We ran PBEsol on ordered AlP0.25As0.75 [Amm2] and found that its energy of formation is -0.46 eV per atom. We ran r2SCAN+rVV10 on Ni and found that its calculated band gap is 0.00 eV. Experiment gives it a band gap of 0 eV (a metal, no gap). We ran vdW-DF-cx on OF2 [Fm-3m] and found that its energy of formation is 1.04 eV per atom. We ran PBEsol on AgCuF6 [P312] and found that its reflectance at 589 nm is 56.81 %, its refractive index at 589 nm is 1.383, its extinction coefficient at 589 nm is 2.670, its refractive index at 193 nm is 0.927 and its extinction coefficient at 193 nm is 0.137. When BiO2 [C2/c] ((100) in-plane biaxial strain of -3%) is calculated with r2SCAN (remark: doubtful: two programs disagree under PBEsol), the energy relative to the unstrained cell is 16.37 meV/atom. We ran revM06 on LiAlS2 [I-42d] and found that its calculated band gap is 5.94 eV. We ran HSE06 on Li2AgAsI6 [R-3] (at a pressure of 4 GPa) and found that its volume is 27.8 Å³ per atom. We ran PBEsol on Sr2CuO2Cl2 [I4/mmm] and found that its density of states within about 0.2 eV of the Fermi level is 0.122 states/eV per atom.